According to HSE, Ba3Mg4Zn2Sb6 (space group P31m) has an atomic volume of 31.3 Å3/atom.
At the GGA-PBEsol level, Sr₂Fe₄GeP₃ (space group Amm2, no. 38) shows an atomic volume of 16.1 Å3/atom.
According to rVV10, C₆H₆FNO (space group P2₁, no. 4) has an atomic volume of 10.2 Å3/atom.
At the GGA-PBEsol level, SrLaAsSe (space group P2/m, no. 10) shows an atomic volume of 29.3 Å3/atom.
According to GGA-PBEsol, B2 PdCu (space group Pm3̄m, no. 221) has an atomic volume of 13.0 Å3/atom. In the lab, it shows a volume of 13.34 Å³/atom (diffraction).
According to rVV10, Cu₂ZrTe₃ (space group P2₁/m, no. 11) has an atomic volume of 26.4 Å3/atom.
According to GGA-PBEsol, BaSr2Ti3O9 (space group P4/mmm) has an atomic volume of 12.1 Å3/atom.
At the TM level, rock-salt burnt lime (space group Fm3̄m, no. 225) (-1.2% uniaxial strain along [110]) shows an atomic volume of 13.8 Å3/atom. As measured, unstrained CaO (Fm-3m) has a volume of 13.95 Å³/atom (298 K, diffraction).
At the optB88-vdW level, r-boron nitride (space group R3m, no. 160) shows an atomic volume of 9.0 Å3/atom. When BN (F-43m) is measured, the volume is 5.91 Å³/atom (diffraction).
At the r²SCAN level, LaTa₂Ge₂ (space group I4/mmm, no. 139) shows an atomic volume of 20.7 Å3/atom.
At the GGA-PBEsol level, In₂Bi₃Sb (space group P6̄m2, no. 187) (-3% uniaxial strain along [0001]) (remark: doubtful: the k-mesh, or the interpolation on it, may be too coarse) shows an atomic volume of 28.4 Å3/atom.
At the r²SCAN level, CoSnF₆ (space group I4/m, no. 87) (spins alternating (001) planes) shows an atomic volume of 15.0 Å3/atom. Experimentally, CoSnF6 (R-3) has a volume of 13.65 Å³/atom (diffraction).
At the PET-OMat-S (machine-learned potential) level, Zr₃NbAl₂C₂ (space group P3m1, no. 156) (+2% biaxial strain in the (0001) plane) shows an atomic volume of 17.2 Å3/atom.
According to GGA-PBEsol, Sc₂Zn₅Cd (space group Amm2, no. 38) has an atomic volume of 16.7 Å3/atom.
According to r²SCAN, SrIn₂O₄ (strontium indium oxide) (space group Ama2, no. 40) (+1.5% biaxial strain in the (001) plane) has an atomic volume of 18.0 Å3/atom. When unstrained SrIn2O4 (Pnma) is measured, the volume is 13.10 Å³/atom (diffraction).
According to HSE, Mg₂STe (space group I4̄2d, no. 122) has an atomic volume of 27.6 Å3/atom.